compound  symmetry  method  cell volume per atom [Å³/atom]  experimental value
Sc2Pd5Al  Pbam  r2SCAN meta-GGA  16  -
tetrafluorogermane  I-43m  r2SCAN+rVV10  15  volume 16.50 Å³/atom (diffraction)